Calculated properties

formula, symmetry, case, experimental value, theory, remark, result
LiRhGa2, Fm-3m, "Ir substituting for Rh, 1 in 8", -, HSE06, -, energy of substitution 0.33 eV
TaV2Rh3Ni6, C2/m, -, -, PET-OMat-S (machine-learned potential), -, polycrystalline shear wave velocity 3.198 km/s; elastic Debye temperature θ_D 458.0 K
orthorhombic Mg3Te2Se, Immm, -, -, HSE06, -, mass density 4.660 g/cc; mean nearest-neighbour (NN) spacing 2.828 angstrom; average distance from Se to its 6 nearest neighbors 2.802 angstrom; average distance from Te to its 6 nearest neighbors 2.941 angstrom
monoclinic ordered PbS0.4Te0.6, C2/m, "Se_Te center (site 1 of 2), 1/9 substitution", -, r2SCAN+SOC, doubtful: it includes the strain energy of another functional's geometry, energy of substitution -0.30 eV
CV2, Pbcn, "(001) surface, 10.0 Å film", -, r2SCAN+D3(BJ), -, work function Φ 3.28 eV
hexagonal SrAu2In(10-10) surface, P6_3/mmc, 12.4 Å thin film, -, WC, doubtful: it includes the strain energy of another functional's geometry, specific surface energy 1.09 J m-2
SrCuTeF, P4/nmm, "Y substituting for Sr, 25% Y", -, HSE06, -, calculated maximum gap around the Fermi energy 1.464 eV; calculated E_LUMO − E_HOMO 0.506 eV; M_tot per cell 1 Bohr magnetons; largest on-site spin moment 0.360 Bohr magnetons
orthorhombic MnCoO4(110) surface, Imma, 4.0 Å thin film, -, r2SCAN+rVV10, "doubtful: the run may have ended in a false, metastable or unconverged electronic or spin state", calculated E_gap 0.17 eV
tetragonal Sr4Mg5La(101) surface, P4/mmm, 12.0 Å thin film, -, WC, -, work function Φ 1.81 eV
trigonal Rh3Zn2Sb, P-3m1, -, -, r2SCAN, -, "near-Fermi-level density of states (DOS, window half-width ≈ 0.2 eV) 0.519 states/eV per atom"
monoclinic Y5ZrSb6, C2/m, -, -, HSEsol, -, calculated E_gap 0.00 eV
cubic DyPd2Sn, Fm-3m, "Ga_Sn center, 1/8 substitution", -, r2SCAN, "doubtful: the cells may be in different spin or electronic states, so their differences needn't come from the stated change", energy of substitution -1.41 eV
MgV2O6, C2/m, -, volume = 11.28 Å³/atom (diffraction), rSCAN, doubtful: this method may have relaxed the cell to another structure than the given one, volume 12.8 Å³/atom
cubic Nb3Cr3C, Fd-3m, "W_Cr center (6-fold site), 1/12 substitution", -, r2SCAN, -, unit-cell parameter a 11.55 angstrom; average of the 6 shortest interatomic distances from the doping site 2.533 angstrom; ΔV_atom/V_atom 1.290 %
monoclinic Sc2Co2Si, C2/m, "neutral v_Sc center, 35-atom supercell, elemental reference states", -, N12, doubtful: it includes the strain energy of another functional's geometry, ΔE_f 3.82 eV
monoclinic AgCuCdGeSe4, C2, -, -, PBEsol, -, unit-cell parameter a 8.274 angstrom; b-axis lattice constant 11.29 angstrom; c 5.852 angstrom; mass density 5.777 g/cc; mean nearest-neighbour (NN) spacing 2.443 angstrom; average distance from Ge to its 4 nearest neighbors 2.411 angstrom
orthorhombic TaMoS4, Pmma, -, -, HSE06+D3(BJ), -, ΔH_f -1.16 eV atom⁻¹
Ba3Al2Sn2, -, "thin (100)-oriented layer, thickness ~11 Å, Ga replacing the outermost Al atoms", -, r2SCAN, -, work function Φ 3.12 eV
orthorhombic V3BC, Cmcm, -, -, r2SCAN, -, average distance from B to its 6 nearest neighbors 2.240 angstrom
tetragonal SrCaTi2O6, I-42m, -, -, HSE06, doubtful, harmonic mean of the directional hole effective masses 1.614 m_0
tetragonal Pt4PdCu4, I4/mmm, -, -, PET-OMAD-S (machine-learned potential), -, Voigt–Reuss–Hill shear modulus 62.13 GPa; E_VRH 169.6 GPa; c11 310.3 GPa; c12 135.8 GPa; c13 182.2 GPa; c33 260.2 GPa
chalcopyrite magnesium silicon phosphide, I-42d, "Cl_P center, 1/32 substitution", -, r2SCAN, doubtful: a label or description may not fit the structure that was computed, average of the 2 shortest interatomic distances from the doping site 2.389 angstrom
orthorhombic Mg3MnO4, Cmmm, "Al_Mn center, 1/8 substitution", -, N12, doubtful: it includes the strain energy of another functional's geometry, energy of substitution -1.80 eV
monoclinic La2BiSn3O6Br3, Cm, -, -, HSE06, -, ΔH_f -2.00 eV atom⁻¹
In3GaAlSb5, Imm2, "(100) surface, 6.8 Å film", -, vdW-DF3-opt1, -, E_vac − E_CBM 4.64 eV
triclinic Hf4TaSe10, P-1, "Ti_Hf center (site 1 of 2), 1/8 substitution", -, vdW-DF-cx, -, "near-Fermi-level density of states (DOS, window half-width ≈ 0.4 eV) 0.323 states/eV per atom"
tetragonal Ba2PdO2F2, I4/mmm, -, -, r2SCAN, -, "near-Fermi-level density of states (DOS, window half-width ≈ 0.4 eV) 0.409 states/eV per atom"
MoBr3, Pmmn, "neutral Cu interstitial, 32-atom cell", -, DD-r2SCANH, "doubtful: the k-mesh, or the interpolation on it, may be too coarse", calculated maximum gap around the Fermi energy 1.630 eV; M_tot per cell 1 Bohr magnetons
tetragonal MoFe2Pt3, P4/mmm, -, -, HSE06, doubtful: it includes the strain energy of another functional's geometry, ΔH_f -0.46 eV atom⁻¹
monoclinic ordered Sb2Se0.5Te2.5, P2/m, -, -, LDA, -, ΔH_f -0.14 eV atom⁻¹
tetragonal TaRu3Si2(101) surface, P4/mmm, 11.1 Å thin film, -, HSE06, -, calculated E_gap 0.00 eV
tetragonal manganese aluminum (MnAl), P4/mmm, "(101) slab, 6.4 Å thin film", -, PBEsol+SOC, -, magnetic moment 1.29 μB/atom